1. NbW3CrN5 (P3m1), -1.5% biaxial strain in the (0001) plane: PBE cell volume per atom 9.9 Å3/atom
2. ordered Si₀.₅Ge₀.₅ (Pmma, #51): GFN1-xTB (tight binding) cell volume per atom 23.1 Å3/atom
3. Pb4C3Ge (P-4m2), +1% biaxial strain in the (001) plane: PBEsol cell volume per atom 21.6 Å3/atom
4. SrLaZnNbO₆ (F4̄3m, #216): PBEsol+U cell volume per atom 12.6 Å3/atom
5. NaLaTi2O6 (P4/mmm): PBEsol cell volume per atom 11.6 Å3/atom
6. Sc₃GaAl₂N₆ (Amm2, #38), ε_biax = -1.2% in the (100) plane: PET-OMat-S+D3(BJ) (machine-learned potential) cell volume per atom 11.6 Å3/atom
7. Co2Ni3Si10 (R-3m), +1.6% biaxial strain in the (0001) plane: GFN1-xTB (tight binding) cell volume per atom 14.6 Å3/atom
8. Y₂ScInN₄ (P2/m, #10): PBEsol cell volume per atom 13.1 Å3/atom
9. ordered Hf₀.₇₅Zr₀.₂₅N (C2/m, #12): PBEsol cell volume per atom 11.4 Å3/atom
10. LiCuO (Cmcm, #63): PBE cell volume per atom 13.2 Å3/atom [expt.: LiCuO (I4/mmm): volume 11.50 Å³/atom (diffraction)]
11. Li2CrOF4 (Cmcm): PBE+U cell volume per atom 11.9 Å3/atom
12. ordered W₀.₅Mo₀.₅B₂ (R3̄m, #166), ε_biax = -1.5% in the (101̄0) plane: PBEsol cell volume per atom 8.8 Å3/atom